{"formula": "Ba₃CaZn₄Ge₄", "sg": "#12", "xc": "r2SCAN", "calculated electronic band gap [eV]": 0.00}
{"formula": "rock-salt HfN", "xc": "r2SCAN", "V/N [A^3/atom]": 11.5, "measured": "volume 11.53 Å³/atom (diffraction)"}
{"formula": "Fe₄SiGe₃", "sg": "#229", "xc": "TPSS", "heat of formation [eV per atom]": -0.18}
{"formula": "Na₂SrPbCl₆", "sg": "#146", "case": "applied [112̄0]–[11̄00] shear of +1.12%", "xc": "r2SCAN", "frequency of the lowest Γ-point optical mode (negative values denote imaginary frequencies) [cm^-1]": 62.52, "mean clamped-ion dielectric constant": 2.853, "mean long-wavelength refractive index": 1.689}
{"formula": "LaBi₂O₄Br", "sg": "#123", "case": "ε = +1.6% along [100], all other strain components zero", "xc": "HSE06", "calculated direct gap Eg,dir [eV]": 2.820}
{"formula": "LiZnP", "sg": "F-43m", "case": "at 9 GPa", "xc": "PBEsol on HSE06 bands with spin–orbit coupling", "isotropic average of the electron mobility at T = 300 K [cm2/V·s]": 389.6, "300 K hole mobility μp, avg. over crystal directions [cm2/V·s]": 259.4, "measured": "LiZnP (F-43m) at ambient pressure: electron mobility 5.7 cm²/(V s), hole mobility 25 cm²/(V s) (295 K, Hall mobility, van der Pauw Hall effect)"}
{"formula": "BaSrZnSi", "sg": "R3m", "xc": "PBEsol", "directionally averaged resistivity–mean free path product [10⁻¹⁶ Ω m²]": 56.35, "basal-plane resistivity scaling figure of merit (ρ0λ) [10⁻¹⁶ Ω m²]": 54.72, "ρ0 × λ (∥ c) [10⁻¹⁶ Ω m²]": 59.92, "Poisson's ratio (Voigt–Reuss–Hill average)": 0.256}
{"formula": "zinc-blende InSb", "sg": "F-43m", "xc": "LDA", "remark": "without LO-TO splitting", "highest-frequency Γ mode without LO–TO splitting [cm^-1]": 179, "measured": "highest zone-centre phonon 180 cm⁻¹ (zinc blende, Raman spectroscopy)"}
{"formula": "ZrTa₅Pd₂Zn₄", "sg": "#139", "xc": "PBEsol", "V/N [A^3/atom]": 16.2}
{"formula": "ZrMoV₄", "sg": "#216", "xc": "PBEsol", "bulk modulus B [GPa]": 189}
{"formula": "AgCu₂PS₄", "sg": "#31", "xc": "GW (G₀W₀@HSE06)", "calculated electronic band gap [eV]": 2.44}
{"formula": "BeHgGeSe4", "sg": "I-4", "xc": "r2SCAN", "V/N [A^3/atom]": 24.3}
{"formula": "ZrZn₂Ge", "sg": "#123", "xc": "r2SCAN", "V/N [A^3/atom]": 16.4}
{"formula": "Zn₂SeTe", "sg": "#122", "xc": "WC", "calculated direct gap Eg,dir [eV]": 1.033, "measured": "ZnSe0.5Te0.5 (alloy, F-43m): band gap 2.3 eV"}
{"formula": "AlN", "sg": "#160", "xc": "PET-OMAD-S (machine-learned potential)", "bulk modulus B [GPa]": 195, "measured": "AlN (wurtzite, P63mc): bulk modulus 210.4 GPa (derived from measured elastic constants)"}
{"formula": "Hf2TiN2", "sg": "R-3m", "xc": "r2SCAN", "resistivity ρ at 300 K [uOhm cm]": 55.2}